cubic InLi2Tl (space group Fm-3m, #225) was studied in anisotropic Eliashberg theory in r²SCAN, where its anisotropic Eliashberg Tc (r2SCAN) equals 3.0 K.
Within anisotropic Eliashberg theory in r²SCAN, tetragonal Ag2Pd (space group I4/mmm, #139) is found to have an anisotropic Eliashberg Tc (r2SCAN) of 0.0 K.
Measurements on B2Ru3Y (P6/mmm) find a superconducting temperature of 0.71 K (from the heat capacity, on a polycrystal). Within anisotropic Eliashberg theory in r²SCAN, hexagonal B2Ru3Y (space group P6/mmm, #191) is found to have an anisotropic Eliashberg Tc (r2SCAN) of 5.3 K.
Within anisotropic Eliashberg theory in r²SCAN, rhombohedral NOY2 (space group R-3m, #166) is found to have an anisotropic Eliashberg Tc (r2SCAN) of 1.1 K.